compound, symmetry, case, method, remark, result, experiment
Ru2Cu2NbTaTi2, Pmmm, 1 + 1 superlattice, r²SCAN, -, volume 15.0 Å³ per atom, -
Sn2SSe, R-3m, -, GGA-PBEsol, -, volume 25.0 Å³ per atom, -
CoTe2, -, "sheet, two layers, parallel, Te over Te", rev-vdW-DF2, -, work function 5.06 eV, -
Cs2Na2TeS, P4mm, 1 + 1 superlattice, PBE+D3(BJ), -, volume 34.1 Å³ per atom, -
AlInScN3, I4mm, -, GGA-PBEsol, -, hole mass (harmonic mean over directions) 0.588 m_e, -
Heusler SnCo2Ti, -, -, GGA-PBEsol, -, magnetic moment 0.50 μB per atom, "saturation moment per atom = 0.4925 μB (L2_1 Heusler, 5 K, SQUID magnetometry)"
HfTiV2C2N2, P4/mmm, 1 + 1 superlattice, PET-OMat-S (machine-learned potential), -, bulk modulus 265 GPa, -
ZrAsBr, -, "sheet, two layers, turned 180°, As over As", LDA, doubtful, ionization energy 4.74 eV, -
HfZrV4, F-43m, 1 + 1 superlattice, PET-OMat-S (machine-learned potential), -, volume 16.4 Å³ per atom, -
HfCo2Si, P4/mmm, -, GGA-PBEsol, -, lattice constant a 2.776 Å; lattice constant c 6.470 Å; density 10.80 g/cm³; mean distance to the nearest neighbour 2.459 Å; mean distance from Si to its 8 nearest neighbours 2.364 Å, -
ReWNb, Cmmm, 1 + 1 superlattice, r²SCAN, -, mean distance from Nb to its 8 nearest neighbours 2.768 Å, -
MoSTe, -, "sheet, two layers, turned 180°, S over a hollow", optB88-vdW, doubtful, work function 3.65 eV, -
Zn2MgCdS4, P3m1, -, PBE+D3(BJ), doubtful: it includes the strain energy of another functional's geometry, formation energy -0.97 eV per atom, -
TiSSe, -, "sheet, two layers, parallel, S over Ti", LDA, -, computed band gap 0.00 eV, -
WSSe, -, "sheet, two layers, turned 180°, Se over W", LDA+SOC, doubtful, electron affinity 5.01 eV, -
MoSe2, -, "sheet, two layers, turned 180°, Se over Mo", HSE, -, computed smallest direct gap 2.088 eV, -
NiCoFeMn, Pmmn, 1 + 1 superlattice, GGA-PBE, -, volume 11.6 Å³ per atom, -
Sn2ZrHfS6Se2, P3m1, 1 + 1 superlattice, SevenNet-l3i5+D3(BJ) (machine-learned potential), -, elastic constant C44 7.67 GPa, -
Zn3Hg2CdSe3S3, Cm, 1 + 1 superlattice, r²SCAN, -, density 5.975 g/cm³; mean distance to the nearest neighbour 2.454 Å; lattice constant a 7.014 Å; lattice constant b 12.14 Å; lattice constant c 7.196 Å; β of the conventional cell 109.0 °, -
Hf4CN3, C2/m, -, LDA (VWN), -, density of states within about 0.4 eV of the Fermi level 0.265 states/eV per atom, -
ordered SrTe0.25Se0.75, Pm-3m, -, PET-OMat-S (machine-learned potential), -, Poisson's ratio (Hill average) 0.233; longitudinal speed of sound in a polycrystal 4.010 km/s; transverse speed of sound in a polycrystal 2.365 km/s; elastic Debye temperature 243.0 K, -
Bi2SeTe2, -, sheet, PBE+D3(BJ), -, lattice constant a 4.265 Å; mean distance to the nearest neighbour 3.049 Å; height between the outermost atoms 7.277 Å, -
NiFeB2, Pmc2_1, -, GGA-PBEsol, -, lattice constant a 3.043 Å; lattice constant b 3.907 Å; lattice constant c 5.196 Å; density 7.319 g/cm³; mean distance to the nearest neighbour 1.953 Å; mean distance from Ni to its 7 nearest neighbours 2.116 Å, -
WSeTe, -, "sheet, two layers, turned 180°, Te over W", r²SCAN, doubtful, electron affinity 4.58 eV, -
InTlY2O2Se2, Pmm2, 2 + 2 superlattice, GGA-PBE, -, mean distance from In to its 4 nearest neighbours 2.905 Å, -
ZrSc2As2S2, Pmmm, -, GGA-PBE, -, density of states within about 0.4 eV of the Fermi level 0.378 states/eV per atom, -
LaThZn4, Pmma, 2 + 2 superlattice, MACE-MPA-0 (machine-learned potential), -, shear modulus (Hill average) 28.57 GPa; Young's modulus (Hill average) 72.52 GPa; Poisson's ratio (Hill average) 0.269; longitudinal speed of sound in a polycrystal 3.380 km/s; transverse speed of sound in a polycrystal 1.899 km/s; elastic Debye temperature 224.2 K, -
WSe2, -, "sheet, two layers, turned 180°, Se over W", PW91, -, computed smallest direct gap 1.580 eV, -
ZrNBr, -, "sheet, two layers, turned 180°, Br over Br", PET-OMat-S+D3(BJ) (machine-learned potential), -, binding energy of the two layers 0.232 J/m², -
AlGaInScO6, R3, 1 + 1 superlattice, WC, -, volume 10.5 Å³ per atom, -
SnPbSTe, R3m, -, PET-MAD-S 1.6 (machine-learned potential), -, volume 29.8 Å³ per atom, -
Cu4YCeSi2Ge2, P4mm, 1 + 1 superlattice, SevenNet-l3i5 (machine-learned potential), -, formation energy -0.55 eV per atom, -